Simulation summary

A neutral interstitial hydrogen atom (H_i) in beta-tin Si (I4_1/amd) (32-atom cell, from the pure elements) was studied in GGA-PBE (remark: doubtful: it includes the strain energy of another functional's geometry), where its formation energy equals 0.9 eV.

Within LDA, Hf2N3Nb (Cmcm) (remark: doubtful) is found to have a density of states within about 0.4 eV of the Fermi level of 0.364 states/eV per atom.

In the lab, Te2W (Pmn21) shows a work function of 4.9 eV ((001) face, laser ARPES). An isolated sheet of Td-Te2W (2 layers) was studied in rev-vdW-DF2, where its work function equals 4.7 eV.

Neutral antisite titanium on the platinum sublattice (TiPt) (next to 11 Pt and 1 Ti) in Pt8Ti (I4/mmm) (27-atom cell, Pt-rich) was studied in GGA-PBE (remark: doubtful), where its formation energy equals 1.3 eV.